According to r2SCAN+rVV10, SrAg₄Ga₂ (Cmmm) has a cell volume per atom of 20.1 A^3/atom.
According to r²SCAN, GdNiGa₅ (P4/mmm) has a cell volume per atom of 17.4 A^3/atom.
When Sr (Fm-3m) is measured, the volume is 56.32 Å³/atom (diffraction). At the r2SCAN+rVV10 level, strontium (Im-3m) shows a cell volume per atom of 54.5 A^3/atom.
According to r2SCAN+rVV10, InGeSe₃ (P-31m) has a cell volume per atom of 25.6 A^3/atom.
At the r²SCAN level, Be₃₅TcO₃₆ (P3m1) shows a cell volume per atom of 7.1 A^3/atom.
At the r²SCAN level, AgZn₂O(BO₃) (P2₁/c) shows a cell volume per atom of 13.8 A^3/atom.
According to r²SCAN, Zr₂₄BeAl₆N₁₂ (Amm2) (no spin) has a cell volume per atom of 15.7 A^3/atom.
At the r²SCAN level, Mg3WN4 (Pmn21) shows a cell volume per atom of 12.8 A^3/atom.
According to r2SCAN+rVV10, Cd₃SeS₂ (Fdd2) has a cell volume per atom of 26.1 A^3/atom.
At the r²SCAN level, Tb2Ir3Ga (R-3m) shows a cell volume per atom of 17.8 A^3/atom.
At the r2SCAN+U level, SrMg₂₄Zn₄Ni₃O₃₂ (I4/mmm) shows a cell volume per atom of 9.6 A^3/atom.
At the r2SCANh level, Ca₁₅CdGe₁₆O₄₈ (Cm) shows a cell volume per atom of 10.2 A^3/atom.
At the r2SCAN+rVV10 level, CrNbSe₄S (P2₁/m) shows a cell volume per atom of 21.0 A^3/atom.
At the r²SCAN level, RbAgIn (P2₁/m) shows a cell volume per atom of 34.8 A^3/atom.
According to r²SCAN, Mg₃Cu₃Ga₈ (Immm) has a cell volume per atom of 16.3 A^3/atom.
According to r2SCAN+rVV10, LiSbBr₄ (P2/m) has a cell volume per atom of 28.9 A^3/atom.
At the r2SCAN+rVV10 level, Ga8Te12S3 (C2/c) shows a cell volume per atom of 28.4 A^3/atom.
Experimentally, Na2Ca3Al2F14 (I213) has a volume of 12.85 Å³/atom (diffraction). According to r2SCAN+rVV10, verneite (Na₂Ca₃Al₂F₁₄) has a cell volume per atom of 12.4 A^3/atom.
At the GGA-PBEsol level, ScTi₂Sn (Cmcm) shows a cell volume per atom of 19.9 A^3/atom.
At the r²SCAN level, Zr₂Fe₃Ir (P6₃/mmc) shows a cell volume per atom of 15.2 A^3/atom.
According to r2SCAN+rVV10, CdZn₄S₅ (I-4) has a cell volume per atom of 20.4 A^3/atom.
At the r²SCAN level, Zr3Ga3Al (Cmcm) shows a cell volume per atom of 18.9 A^3/atom.
At the r2SCAN+rVV10 level, Sm₁₆YbZn₇Sb₃₂ (I-42m) shows a cell volume per atom of 27.3 A^3/atom.
According to r²SCAN, Lu₂Pd₂Sn (P4/mbm) has a cell volume per atom of 20.8 A^3/atom.
At the r2SCAN0 level, Ba24Sr7MgO32 (R3m) shows a cell volume per atom of 20.1 A^3/atom.
As measured, CdCN2 (R-3m) has a volume of 13.10 Å³/atom (diffraction). According to HSE, cadmium cyanamide (R-3m) has a cell volume per atom of 13.3 A^3/atom.
At the r2SCAN+rVV10 level, Na24Er7LuBr48 (P-1) shows a cell volume per atom of 28.3 A^3/atom.
According to r²SCAN, SmAgSi (P-62m) has a cell volume per atom of 20.9 A^3/atom.
According to r²SCAN, Ni4Rh3 (I4/mmm) has a cell volume per atom of 12.2 A^3/atom.
When BaAu2S2 (I41/amd) is measured, the volume is 26.10 Å³/atom (293 K, diffraction). At the r²SCAN level, BaAu₂S₂ (I4₁/amd) shows a cell volume per atom of 27.1 A^3/atom.
At the r2SCAN+rVV10 level, AgPd2F5 (C2/m) shows a cell volume per atom of 13.8 A^3/atom.
According to r2SCAN+rVV10, Ge₂Te₃ (P-31m) has a cell volume per atom of 29.5 A^3/atom.